Computed values

TiNbN2 (space group P-6m2), on the lattice of TiMoN2
functional: WC
N(E) within ~0.2 eV of EF: 0.581 states/eV per atom
mean magnitude of the group velocity on the Fermi surface: 2.592 10⁵ m/s

ε-ZrH2, at 5 GPa
functional: PET-OMAD-S (machine-learned potential)
GH: 30.66 GPa
polycrystalline Young's modulus (Hill): 86.40 GPa
second-order elastic constant C11: 222.9 GPa
second-order elastic constant C12: 130.6 GPa
second-order elastic constant C13: 139.2 GPa
second-order elastic constant C33: 171.3 GPa

laurite (RuS2)
functional: PBEsol
V/N: 14 Å³ per atom
lab value: volume = 14.72 Å³/atom (diffraction)

tetragonal ScInN2 (space group P-4m2, #115), +1.2% uniaxial strain along [001]
functional: PBE
theoretical Eg (direct): 1.814 eV

trigonal CdZn2Se2Te (space group P3m1, #156)
functional: PBEsol
formation energy per atom: -0.5 eV per atom

hexagonal AgAl (space group P63/mmc, #194)
functional: LDA
V/N: 16 Å³ per atom
lab value: AgAl (R-3m): volume = 17.18 Å³/atom (diffraction)

zincblende InP, at 2 GPa
functional: PBEsol+D3(BJ)
electron effective mass m*: 0.07 m_0
lab value: InP (F-43m) at ambient pressure: electron mass = 0.08 m_e (300 K)

cubic Rb2Se, at 0.5 GPa
functional: r2SCAN
V/N: 42 Å³ per atom
lab value: Rb2Se (Fm-3m) at ambient pressure: volume = 42.97 Å³/atom (diffraction)

trigonal B2NP (space group P3m1, #156), at 3 GPa
functional: r2SCAN
lattice constant a: 2.877 angstrom
lattice constant c: 4.840 angstrom
calculated density: 3.189 g/cc
average nearest-neighbor distance: 1.690 angstrom
d_min(N–first shell): 1.595 angstrom
first-shell N bond distance (max.): 1.733 angstrom

rock-salt LiCl (space group Fm-3m)
functional: PBE0@PBE
theoretical bandgap: 8.6 eV
lab value: band gap = 9.4 eV

AlB2-type NbB2 (space group P6/mmm, #191)
functional: revPBE
N(E) within ~0.2 eV of EF: 0.336 states/eV per atom
mean magnitude of the group velocity on the Fermi surface: 8.256 10⁵ m/s

α-CsHF2 (space group I4/mcm)
functional: PBEsol
second-order elastic constant C33: 40.66 GPa
second-order elastic constant C44: 6.62 GPa
highest Γ-point phonon frequency of the simulation cell: 1760 cm⁻¹
ν_VRH: 0.331
polycrystalline longitudinal sound velocity: 2.882 km s⁻¹
polycrystalline shear wave velocity: 1.450 km s⁻¹